Computed values

In the lab, TbCu2In (Fm-3m) shows a volume of 18.10 Å³/atom (diffraction). Calculations on L21 TbCu2In with DFT-PBEsol yield a volume per atom of 17.5 Å³/atom.
Calculations on AuAlSiO4 (space group R3c) with DFT (r2SCAN) yield a static dielectric constant ε0 of 5.0.
Calculations on MgNi4Al3 (space group R-3m) with DFT (r2SCAN) yield a total magnetic moment per atom of 0.00 μ_B/atom.
With DFT (r2SCAN), we obtain for the (130) surface of Ti4N (space group Cmmm) a workfunction of 3.83 eV.
Calculations on In2AlN3 (space group Cmc2_1) with DFT-PBEsol yield a total magnetic moment per atom of 0.00 μ_B/atom.
Calculations on Cu2GaAlSe4 (space group I-4) with r2SCAN with the gap of HSE06, with independent particles yield a film k at 193 nm of 1.55 and a Re(ñ) of the film at 193 nm of 2.51.
With Meep, on r2SCAN+rVV10 with the gap of HSE06, we obtain for LaZnSbO (space group P4/nmm) a 193 nm extinction ratio as a wire-grid polarizer of 17.3 dB and a 193 nm transmittance as a wire-grid polarizer of 28 %.
With rev-vdW-DF2, we obtain for Bi4Te2S (space group R-3m) a total magnetic moment per atom of 0.00 μ_B/atom.
Calculations on LiNi2O4 (space group Imma) with r2SCAN+U yield a bulk modulus B0 of 148 GPa.
Calculations on PrNi (space group Cmcm) with a learned potential, quasi-harmonic to first order, on a structure that the potential relaxed and DFT didn't yield an average linear thermal expansion coefficient at 300 K (machine-learning potential) of 12.1 ×10⁻⁶ K⁻¹, a Grüneisen γ (300 K, ML potential) of 1.32, a thermal pressure coefficient αK_T at 300 K (MLIP) of 2.50 MPa/K, a linear thermal expansion coefficient along the a axis at 300 K from a machine-learning potential of 14.0 ×10⁻⁶ K⁻¹, a linear thermal expansion coefficient along the b axis at 300 K from a machine-learned potential of 23.9 ×10⁻⁶ K⁻¹ and a linear thermal expansion coefficient αc at 300 K calculated with a machine learning interatomic potential of -1.6 ×10⁻⁶ K⁻¹.
Calculations on CuGeO3 (copper metagermanate) (space group R-3) with r2SCAN+U yield a r2SCAN+U BTE phonon MFP at 50% thermal conductivity accumulation at 300 K of 39.6 nm and a four-phonon scattering fraction for heat-carrying modes at 300 K from the Boltzmann transport equation with r2SCAN+U of 28.0 %.
With r2SCAN+U, we obtain for VOF2 (vanadium(IV) oxyfluoride) (space group Cc) a total magnetic moment per atom of 0.00 μ_B/atom.
With DFT (r2SCAN), we obtain for Ti4BN2 (space group Cmcm) a volume per atom of 11.0 Å³/atom.
Calculations on Mg2CdS3 (space group Fdd2) with DFT (r2SCAN) yield a density of 3.03 g cm⁻³, a decomposition energy (negative if stable) of 21 meV per atom and a cohesive energy per atom of 3.59 eV/atom.
With r2SCAN+rVV10, we obtain for the (132) surface of ZnBe2Te3 (space group Imm2) a surface formation energy of 0.52 J m⁻².
With r2SCAN+rVV10, we obtain for La4IrSe3 (space group Cmmm) a density of 7.23 g cm⁻³, a decomposition energy (negative if stable) of 21 meV per atom, a cohesive energy per atom of 5.96 eV/atom and a D(EF) of 0.77 per eV per atom.
With DFT (r2SCAN), we obtain for Zr2GeSi3 (space group C222_1) a bulk modulus B0 of 130 GPa.
Calculations on Nd3CuGa3 (space group C2/m) with DFT (r2SCAN) yield a density of 7.03 g cm⁻³, a decomposition energy (negative if stable) of 16 meV per atom and a D(EF) of 0.56 per eV per atom.
Calculations on the (011) surface plane of ZnCrO4 (zinc chromate(VI)) (space group Cmcm) (no spin) with r2SCAN+rVV10 yield a surface formation energy of 0.60 J m⁻².
With DFT (r2SCAN), we obtain for RbLaFe4As4 (space group P4/mmm) a total magnetic moment per atom of 0.00 μ_B/atom.
With hybrid DFT (HSE06), we obtain for Y3GaTe2 (space group Immm) a volume per atom of 28.2 Å³/atom.
With DFT (r2SCAN), we obtain for Mn5FeCo4 (space group P4/mmm) (remark: the magnetic order is undecided) a total magnetic moment per atom of 1.82 μ_B/atom.
Calculations on stannite CuZn2InS4 (space group I-42m) with Boltzmann equation in the hybrid HSE06 yield a coherence fraction κC/κL at 300 K (HSE06, BTE) of 1.06 %, a lattice thermal conductivity anisotropy ratio κ_max/κ_min at 300 K (BTE, HSE06) of 1.01, a lattice thermal conductivity along the least conductive direction at 300 K (BTE, HSE06) of 13.41 W/(m K), an avg. phonon linewidth/frequency (300 K, BTE, HSE06) of 1.94 % and a HSE06 lattice thermal conductivity κ_lat at 300 K, averaged over x, y and z of 13.45 W/(m K).
With r2SCAN+U, we obtain for Y2MnFeO6 (space group P2_1/c) a modulus of rigidity of 78 GPa.